First-principles data

formula, symmetry, lab value, theory, calculated least direct gap [eV]
alpha-O5V2, Pmmn, "smallest direct gap 2.3 eV (powder, diffuse reflectance)", r2SCAN, 2.47
Se2Si, I-42d, -, HSE06, 3.33
H6OsZr, F-43m, -, r2SCAN, 3.59
Br2Te2Th, C2/m, -, HSE06, 1.03